Simulation summary

- SrCaAl4O8 in Imm2, neutral interstitial Al (Al_i), supercell of 42 atoms: MS1 cell spin magnetic moment 1 μB, largest local magnetic moment (spin contribution) 0.114 μB
- CaLa5S8 in I-4, neutral Ca-on-La antisite (site 1 of 2), 28-atom cell: DFT (PBEsol) density of electronic states g(E) within roughly 0.4 eV on either side of the Fermi level 0.463 states/eV per atom
- InGa4AlSb6 in Cm, neutral missing Sb atom (v_Sb) (site 2 of 4), 36-atom cell, μi = μi(pure element): r2SCAN meta-GGA (remark: doubtful) defect formation energy 3.40 eV
- BaMgAuAg in R3m, neutral missing Mg atom (v_Mg), 32-atom cell, μi = μi(pure element): r2SCAN meta-GGA defect formation energy 1.12 eV
- Cs4HBr3 in Cmmm: DFT-LDA calculated largest Eg near the Fermi energy 2.898 eV, calculated HOMO-LUMO energy gap ΔEHL 2.898 eV
- rock-salt tin telluride in Fm-3m: mBEEF volume 31.5 Å³ per atom [measured: volume = 31.55 Å³/atom (diffraction)]
- V2TiMoO8 in Cmm2, S substituting for O (site 3 of 4), 1 in 16: r2SCAN+D3(BJ)-ATM (remark: doubtful: it includes the strain energy of another functional's geometry) substitutional energy 4.21 eV
- ScIrGa2 in Cmcm, (110) facet, d_slab = 7.7 Å: HSE06 hybrid DFT density of electronic states g(E) within roughly 0.2 eV on either side of the Fermi level 0.481 states/eV per atom